indium phosphide, +2.4% shear strain between [110] and [001] by GW (G0W0@PBE) -> computed minimum direct energy gap 0.941 eV [experimental value: unstrained InP (F-43m): band gap = 1.34 eV (298 K)]
Ta3NbN4O4 (space group Cm), +2% biaxial strain in the (001) plane by HSE06@PBE -> computed minimum direct energy gap 3.510 eV
ZrTiO4 (space group I-4m2), +1.6% biaxial strain in the (001) plane, other dimensions held by DFT-HSE06 -> computed minimum direct energy gap 3.767 eV [experimental value: unstrained ZrTiO4 (alloy, Pbcn): band gap = 3.65 eV (diffuse reflectance at room temperature)]
Hf2ZrSiO8 (space group Amm2), on the lattice of Hf2ZrTiO8 by PBEsol+U -> computed minimum direct energy gap 3.253 eV